Calculated properties

LiSrMgGaSe4 (#82), potassium on the strontium site (KSr) | the study of a defect (r2SCAN, against HSE06's band edges, with one trapped carrier's self-interaction removed) | ΔHf of the defect at EF = E_VBM + Eg/2 in its most favorable growth limit -0.25 eV
As4Se3 (Pnma) | r2SCAN+rVV10 | ΔEf -0.08 eV per atom
Ba4SbI5 (#12), (2 0 -1) slab | r2SCAN meta-GGA | surface energy σ 0.17 J/m^2
Cs2AuH2 (#11), (1 0 -1) slab | r2SCAN+rVV10 | surface energy σ 0.21 J/m^2
Mg2WMo5S8 (P1) | HSE06 hybrid DFT | calculated Eg (direct) 1.97 eV | calculated SOC-corrected band gap 1.87 eV
Zn7CoSe8 (F-43m) | HSE06 hybrid DFT | calculated SOC-corrected band gap 2.58 eV
LaTi3NbN5 (#59) | r2SCAN meta-GGA | ΔEf -1.68 eV per atom
Co3Ni4 (#139) | r2SCAN meta-GGA | net magnetization 1.19 μB/atom
Be2GeSiN4 (#82), (1 1 2) slab | r2SCAN meta-GGA (remark: may be polar) | surface energy σ 3.07 J/m^2
Ti8TaSi15O47N (P1) | r2SCANh | ΔEf -3.08 eV per atom
Cu2AlSi2As3Se2 (#44), (0 1 0) slab | r2SCAN meta-GGA | surface energy σ 0.31 J/m^2
protoenstatite (MgSiO3) | a search for surface states (r2SCAN) | calculated combined extension of occupied and unoccupied surface states into the gap 0.62 eV | calculated extension of filled surface states into the gap from the valence band edge 0.57 eV
β1-PdZn | r2SCAN meta-GGA | mean atomic volume 13.9 Å³/atom; vs observed: volume = 14.06 Å³/atom (diffraction)
SrHfO3 (#62) | r2SCAN meta-GGA | net magnetization 0.00 μB/atom
Mg3CdS4 (#65) | r2SCAN+rVV10 | density 3.58 g/cc | E_hull (compound itself excluded from the hull) 28 meV/atom | E_coh 3.83 eV per atom
InSbO4 (P21/c) | HSE06 hybrid DFT | calculated energy gap 2.74 eV